Formula & Space group & System & Theory & Remark & Highest optical phonon frequency at Γ [cm⁻¹] & experiment \\
\hline
tungsten sulfide WS2 & P6_3mc & - & r²SCAN+rVV10 & without LO-TO splitting & 387 & WS2 (P63/mmc): highest zone-centre phonon = 438.3 cm⁻¹ (powder, 300 K, infrared reflectance) \\
iron palladium phosphide FePdP & P4/nmm & - & DFT-PBEsol & without LO-TO splitting & 438 & - \\
MnRh2Ga intermetallic & Fm-3m & -0.75% uniaxial strain along [001] & DFT-r2SCAN & without LO-TO splitting & 246 & - \\
SnGeSiO6 & P312 & -1.5% biaxial strain in the (0001) plane & DFT-r2SCAN & without LO-TO splitting & 805 & - \\